Calculations on LiI in Fm-3m with DFT (PBEsol) (remark: without LO-TO splitting) yield a highest Γ-point phonon frequency of 158 1/cm. Measurements on LiI (Fm-3m) find a highest zone-centre phonon of 144 cm⁻¹ (film, far-infrared transmission).